Computed values

DFT (PBEsol) run on monoclinic ordered NbAs0.5P0.5 (Pc, #7) finished: lattice parameter a = 4.781 angstrom, cell parameter along the b axis = 4.780 angstrom, c = 6.203 angstrom, crystallographic density D_x = 7.405 g/cm³, average nearest-neighbor distance ⟨d_NN⟩ = 2.545 angstrom, ∠(a, c) of the conventional cell = 112.7 degrees
DFT (PBEsol) run on tetragonal SrCo2Ge2 (I4/mmm, #139) finished: lattice parameter a = 3.983 angstrom, c = 10.71 angstrom, crystallographic density D_x = 6.857 g/cm³, average nearest-neighbor distance ⟨d_NN⟩ = 2.494 angstrom, shortest interatomic distance = 2.321 angstrom [observed: a = 4.08, c = 10.65 Å]
DFT (PBEsol) run on hexagonal AuCu3 (P-6m2, #187), Pt at the Au position, with 25% platinum finished: lattice parameter a = 2.681 angstrom, c = 8.365 angstrom, mean dopant–neighbour distance over the 12 closest atoms = 2.685 angstrom, ΔV_atom/V_atom = -1.151 %
DFT (PBE) run on FeSi-type rhodium silicide finished: lattice parameter a = 4.717 angstrom [observed: a = 4.675 Å (FeSi type (B20), X-ray diffraction)]
DFT (PBE) run on rhombohedral CdZn4S4Te (R3m, #160) finished: lattice parameter a = 4.021 angstrom, c = 49.55 angstrom, crystallographic density D_x = 4.523 g/cm³, average nearest-neighbor distance ⟨d_NN⟩ = 2.407 angstrom, shortest interatomic distance = 2.332 angstrom
DFT (PBEsol) run on tetragonal ordered Mg2Sn0.5Ge0.5 (P4/mmm, #123), N at the Ge position, sublattice concentration 1/4 finished: lattice parameter a = 4.621 angstrom, c = 6.514 angstrom, mean dopant–neighbour distance over the 8 closest atoms = 2.894 angstrom, ΔV_atom/V_atom = -0.997 %
PBE+D3(BJ) run on monoclinic BiSbTe3 (P2/m, #10) finished: lattice parameter a = 7.508 angstrom, cell parameter along the b axis = 4.326 angstrom, c = 10.36 angstrom, crystallographic density D_x = 7.263 g/cm³, average nearest-neighbor distance ⟨d_NN⟩ = 3.052 angstrom, ∠(a, c) of the conventional cell = 104.0 degrees
DFT (PBE) run on monoclinic Ga2AlAs3 (Pm, #6) finished: lattice parameter a = 7.053 angstrom, cell parameter along the b axis = 4.073 angstrom, c = 9.962 angstrom
DFT (PBEsol) run on tetragonal ordered Ta0.5Nb0.5Se4 (P422, #89) finished: lattice parameter a = 5.885 angstrom, c = 6.362 angstrom, crystallographic density D_x = 6.825 g/cm³, average nearest-neighbor distance ⟨d_NN⟩ = 2.559 angstrom, shortest interatomic distance = 2.534 angstrom
DFT (PBEsol) run on Sc2InN3 (Immm) finished: lattice parameter a = 3.215 angstrom, cell parameter along the b axis = 4.531 angstrom, c = 9.563 angstrom, crystallographic density D_x = 5.884 g/cm³, average nearest-neighbor distance ⟨d_NN⟩ = 2.221 angstrom, shortest interatomic distance = 2.199 angstrom
DFT (PBEsol) run on LiC (Immm), Mg substituting for Li, 1 in 16 finished: lattice parameter a = 3.553 angstrom, cell parameter along the b axis = 4.842 angstrom, c = 5.396 angstrom, mean dopant–neighbour distance over the 7 closest atoms = 2.338 angstrom, ΔV_atom/V_atom = -0.344 %
r2SCAN meta-GGA run on Cd5Se2Te3 (Cm), In substituting for Cd (site 3 of 5), 1 in 15 finished: lattice parameter a = 7.852 angstrom, cell parameter along the b axis = 4.533 angstrom, c = 18.72 angstrom, mean dopant–neighbour distance over the 4 closest atoms = 2.881 angstrom, ΔV_atom/V_atom = 1.075 %
DFT (PBEsol) run on monoclinic Co3Pd2 (C2/m, #12) finished: lattice parameter a = 8.176 angstrom, cell parameter along the b axis = 3.655 angstrom, c = 5.739 angstrom, crystallographic density D_x = 10.58 g/cm³, average nearest-neighbor distance ⟨d_NN⟩ = 2.493 angstrom, ∠(a, c) of the conventional cell = 134.5 degrees
r2SCAN meta-GGA run on zinc-blende GaAs (F-43m), Ge substituting for Ga, 3.7% Ge finished: lattice parameter a = 5.684 angstrom, mean dopant–neighbour distance over the 4 closest atoms = 2.492 angstrom, ΔV_atom/V_atom = 0.796 %
DFT-LDA run on trigonal In2AlSb3 (P3m1, #156) finished: lattice parameter a = 4.469 angstrom, c = 10.91 angstrom, crystallographic density D_x = 5.472 g/cm³, average nearest-neighbor distance ⟨d_NN⟩ = 2.705 angstrom, shortest interatomic distance = 2.633 angstrom
DFT (PBEsol) run on orthorhombic ZrSiS (zirconium silicon sulfide) (Cmme, #67), P at the S position, doped at 1 in 8, biaxially strained by +1.6% in the (110) plane finished: lattice parameter a = 4.952 angstrom, cell parameter along the b axis = 5.050 angstrom, c = 8.170 angstrom, mean dopant–neighbour distance over the 5 closest atoms = 2.686 angstrom, ΔV_atom/V_atom = 0.122 %
PBE+D3(BJ) run on trigonal selenium (P3_221, #154), substitutional As, sublattice concentration 1/27 finished: lattice parameter a = 4.069 angstrom, c = 5.082 angstrom, mean dopant–neighbour distance over the 2 closest atoms = 2.469 angstrom, ΔV_atom/V_atom = -2.457 %
r2SCAN meta-GGA run on orthorhombic Pb3Si5 (Pmm2, #25), P at the Si position (site 2 of 5), sublattice concentration 1/20 finished: lattice parameter a = 3.929 angstrom, cell parameter along the b axis = 4.206 angstrom, c = 13.10 angstrom, mean dopant–neighbour distance over the 4 closest atoms = 2.499 angstrom, ΔV_atom/V_atom = 0.776 %
DFT (PBE) run on double perovskite Sr2CoReO6 (remark: not the ground state) finished: lattice parameter a = 5.584 angstrom, c = 8.014 angstrom, crystallographic density D_x = 6.864 g/cm³, average nearest-neighbor distance ⟨d_NN⟩ = 2.075 angstrom, shortest interatomic distance = 1.923 angstrom [observed: a = 5.566, c = 7.951 Å (rock-salt-ordered double perovskite)]
DFT (PBEsol) run on hexagonal CaPt5 (P6/mmm, #191), Zr at the Ca position, sublattice concentration 1/6 finished: lattice parameter a = 5.290 angstrom, c = 4.393 angstrom, mean dopant–neighbour distance over the 18 closest atoms = 3.321 angstrom, ΔV_atom/V_atom = -0.404 %
r2SCAN meta-GGA run on hexagonal Ca2Y2CAs2 (P-6m2, #187), N at the C position, sublattice concentration 1/4 finished: lattice parameter a = 4.179 angstrom, c = 11.88 angstrom, mean dopant–neighbour distance over the 5 closest atoms = 2.456 angstrom, ΔV_atom/V_atom = -0.992 %
DFT (PBE) run on In3PSb2 (P3m1), Sn substituting for In (next to 1 P and 3 Sb), 1 in 12 finished: lattice parameter a = 4.559 angstrom, c = 11.13 angstrom, mean dopant–neighbour distance over the 4 closest atoms = 2.796 angstrom, ΔV_atom/V_atom = 1.122 %
DFT (PBEsol) run on NbS2 (niobium disulfide), freestanding sheet finished: lattice parameter a = 3.301 angstrom, average nearest-neighbor distance ⟨d_NN⟩ = 2.462 angstrom, thickness d from the bottommost to the topmost atom = 3.119 angstrom, average nearest-neighbor distance around Nb (CN = 6) = 2.462 angstrom
DFT (PBEsol) run on Ge4Si3C (R3m), P substituting for Ge (site 2 of 4), 1 in 16 finished: lattice parameter a = 3.772 angstrom, c = 36.83 angstrom, mean dopant–neighbour distance over the 4 closest atoms = 2.324 angstrom, ΔV_atom/V_atom = -0.822 %